ordered In0.5Al0.5P0.5Sb0.5 [R3m, rhombohedral] was studied in MACE-MPA-0 (machine-learned potential), where its V/N equals 27.8 Å3/atom.
ScAgTe2 [P-3m1] was studied in BEEF-vdW, where its V/N equals 27.5 Å3/atom.
Within DFT-PBEsol, Mg2ScAu [P4mm, tetragonal] is found to have a formation energy of -0.41 eV atom⁻¹.
Within GW (G0W0@r2SCAN), MoSSe [Cm, monoclinic] is found to have a calculated bandgap energy of 1.32 eV. Experiment gives MoSSe (P3m1) an optical gap of 1.68 eV (film, 1 layer, photoluminescence).